Simulation summary

V3Li3S5Se [#8]; PBEsol; density of states N(E) averaged over approximately EF ± 0.4 eV 0.480 states/eV per atom
ordered Hg0.5Zn0.5S [#160], at 2 GPa; LDA; V/N 20.9 Å^3/atom
Ru2CoIrSi8 [R3m]; PET-OMat-S (machine-learned potential); V/N 14.8 Å^3/atom
ordered MoSe0.75S1.25 [#8], -1.2% biaxial strain in the (100) plane; PET-OMat-S+D3(BJ) (machine-learned potential); strain energy per atom 3.997 meV/atom; mean in-plane stress (negative in compression) -2.962 GPa
HgCl [I4/mmm]; LDA; V/N 25.1 Å^3/atom [measured: volume 27.35 Å³/atom (diffraction)]
ScN (scandium nitride) [#187]; rev-vdW-DF2; V/N 11.7 Å^3/atom [measured: ScN (Fm-3m): volume 11.39 Å³/atom (diffraction)]
BaSr2Ru3O9 [P4/mmm], +0.8% biaxial strain in the (100) plane; PBEsol; V/N 12.3 Å^3/atom
ordered Ge0.875Si0.125 [#146]; LDA; enthalpy of formation 0.12 eV/atom
AgInS2 (silver indium sulfide) [#166]; PBEsol; enthalpy of formation -0.39 eV/atom
rock-salt YSb [Fm-3m]; RPBE; V/N 30.6 Å^3/atom [measured: volume 29.28 Å³/atom (diffraction)]
YInN2 (yttrium indium nitride) [#166], at 3 GPa; GW (G0W0 from PBE); calculated Eg^dir 2.752 eV
MoLiSO [#160]; MACE-MPA-0 (machine-learned potential); min. optical phonon freq. at Γ (imag. as negative) -66.05 cm^-1